At the r²SCAN level, a sheet of Zr2TiS6 shows an electron affinity (EA) of 5.6 eV.
According to B3PW91, a S-for-O substitution (site 3 of 3) in double perovskite Ca$_2$NiWO$_6$ (on 1 of 24 sublattice sites) has a calculated largest gap near E$_F$ of 3.300 eV, a calculated highest occupied to lowest unoccupied eigenvalue gap of 3.300 eV, a net μ$_{spin}$ per cell of 8 μB and a largest on-site spin moment of 1.719 μB.
At the MACE-MPA-0 (machine-learned potential) level, the Sn_Ge defect in wurtzstannite Cu2ZnGeS4 (1 in 4) shows a ΔE$_{sub}$ of 0.0 eV.
According to r²SCAN, a neutral vacant Pb site in monoclinic Pb$_2$CoTeO$_6$ (C2/m) (30-atom supercell) has a net μ$_{spin}$ per cell of 11 μB and a largest on-site spin moment of 2.864 μB.
According to HSE, the RbGaP (0 1 0) surface (C2/m) (5.9-Å-thick slab) has an electron affinity (EA) of 2.1 eV.
At the MACE-MPA-0 (machine-learned potential) level, a Ni-for-Hf substitution in HfSi$_2$ (C2/c) (on 1 of 10 sublattice sites) shows a ΔE$_{sub}$ of 2.6 eV.
At the GGA-PBEsol level, a slab model of the (100) surface of NiAl$_2$ (thickness ≈ 8 Å, indexed as {100} in the underlying tetragonal cell) shows a D(E) averaged from about 0.2 eV below to about 0.2 eV above E$_F$ of 0.320 states/eV per atom.
At the HSE level, a neutral Sb-on-In antisite (site 3 of 6) in ordered InAs$_{0.5}$Sb$_{0.5}$ (Pm) (24-atom supercell) shows a calculated highest occupied to lowest unoccupied eigenvalue gap of 0.041 eV.
At the SevenNet-l3i5 (machine-learned potential) level, a neutral Ge-on-Al antisite (next to 6 Al and 8 Co) in Co$_4$Al$_3$Ge (Pmmm) (vs. pure elements, 32 atoms/cell) shows a defect formation energy of 1.0 eV.
At the MS2 level, a Hf-for-Y substitution (8-fold site) in Y$_{10}$Ga$_3$As$_3$ (P$\bar{6}$2m) (10% Hf doping) shows a D(E) averaged from about 0.4 eV below to about 0.4 eV above E$_F$ of 0.703 states/eV per atom.
At the r²SCAN level, a neutral vacant Al site (next to 8 Al, 2 Nb and 2 Ta) in TaNbMoAl$_9$ (Cm) (vs. pure elements, 36 atoms/cell) shows a defect formation energy of 1.6 eV.
At the WC level, the (100) surface of Ga5PAs4 (I-4m2) (6.0 Å film) shows a calculated E$_g$ (direct) of 0.777 eV. In the lab, bulk Ga5PAs4 (alloy, F-43m) shows a band gap of 1.62 eV (300 K).
According to PET-MAD-S 1.6 (machine-learned potential), the SrMgGaGe$_2$ (1 0 0) surface (I$\bar{4}$m2) (4.3-Å-thick slab) has a surface energy of 0.8 J/m2.
At the MS2 level, SrPbH$_6$ (R$\bar{3}$) (remark: doubtful: so small a gap may close between the k-points) shows a lowest photon energy hν with α ≥ 10 μm⁻¹ of 2.178 eV, a reflectivity R(λ = 589 nm) of 26.07 %, an optical constant n at 589 nm of 3.038, an extinction coefficient κ (λ = 589 nm) of 0.363, an optical constant n at 193 nm of 1.663 and an extinction coefficient κ (λ = 193 nm) of 1.586.
According to GGA-PBEsol, SrRuSi2 (P21/m) has a K$_0$ of 108 GPa.
According to mBEEF, a Pb-for-Na substitution in CsRbNa$_2$S$_2$ (P4mm) (on 1 of 8 sublattice sites) has a net μ$_{spin}$ per cell of 0.999 μB and a largest on-site spin moment of 0.229 μB.
At the r²SCAN level, a C-for-N substitution (site 2 of 2) in Hf$_5$N$_4$ (R$\bar{3}$m) (on 1 of 16 sublattice sites) shows a unit-cell parameter a of 3.196 Å, a c-axis lattice parameter of 39.42 Å, a doped-site bond distance d$_{avg}$, averaged over the 6 nearest neighbours of 2.260 Å and a relative change in volume per atom of 0.440 %.
At the GGA-PBEsol level, the Mg$_7$In$_2$Ga$_2$ (1 0 0) surface (C2/m) (3.4-Å-thick slab) shows a mean nearest-neighbour distance of 2.841 Å, a geometric slab thickness excluding atomic radii of 2.149 Å and a minimum distance between any two atoms of 2.729 Å.
According to HSE, Cs$_2$AlH$_5$ (P4/mmm) has a calculated VBM–CBM gap of 3.2 eV.
At the GGA-PBEsol level, the ScCoTiSi$_2$ (0 1 0) surface (C2/m) (3.9-Å-thick slab) shows an E$_{vac}$ − E$_F$ of 4.2 eV.
According to HSE, Y$_3$Sc$_3$C$_2$ (C2) has a mean atomic volume of 23 A^3/atom.
According to r²SCAN+D3(BJ)-ATM, a neutral vacant Y site (4-fold site) in Y$_5$InGa$_2$ (I4/mcm) (vs. pure elements, 32 atoms/cell) has a defect formation energy of 1.8 eV.
According to r²SCAN+SOC, the BaSrPt$_2$Ga$_2$ (11$\bar{2}$0) surface (P$\bar{3}$m1) (10.9-Å-thick slab) has an E$_{vac}$ − E$_F$ of 3.1 eV.
At the HSE12s level, the Ta$_4$Rh$_5$In (1 1 0) surface (P4/mmm) (4.1-Å-thick slab) (remark: doubtful: it includes the strain energy of another functional's geometry) shows a surface energy of 2.3 J/m2.
At the r²SCAN+SOC level, Au2Cu3InSn6 (P-3m1) shows a D(E) averaged from about 0.4 eV below to about 0.4 eV above E$_F$ of 0.386 states/eV per atom.
At the GGA-PBEsol level, the (0001) surface of Ta3Te4 (P63/m) (8.9 Å film) shows an E$_{vac}$ − E$_F$ of 4.3 eV.
According to optB88-vdW, the (11-20) surface of KScSe2 (R3m) (9.8 Å film) (remark: doubtful: it includes the strain energy of another functional's geometry) has a surface energy of 0.7 J/m2.
According to r²SCAN, PbSn$_4$STe$_4$ (I4/mmm) has a calculated highest occupied to lowest unoccupied eigenvalue gap of 0.000 eV.
According to optPBE-vdW, Ag$_4$GaSn (C2/m) has a D(E) averaged from about 0.4 eV below to about 0.4 eV above E$_F$ of 0.296 states/eV per atom.
According to GGA-PBEsol, a Zn-for-Na substitution in KNaOsCl$_6$ (P312) (on 1 of 6 sublattice sites) has a net μ$_{spin}$ per cell of 11 μB and a largest on-site spin moment of 1.195 μB.
At the r²SCAN+D3(BJ) level, an isolated sheet of SnZnS$_2$ (Cm) (2-layer stack) shows a calculated E$_g$ (direct) of 2.564 eV.
At the r²SCAN level, Tl substituting for In in NbIn (I4/mmm) (1 in 12) shows a unit-cell parameter a of 9.987 Å, a c-axis lattice parameter of 3.431 Å, a doped-site bond distance d$_{avg}$, averaged over the 12 nearest neighbours of 3.211 Å and a relative change in volume per atom of 0.399 %.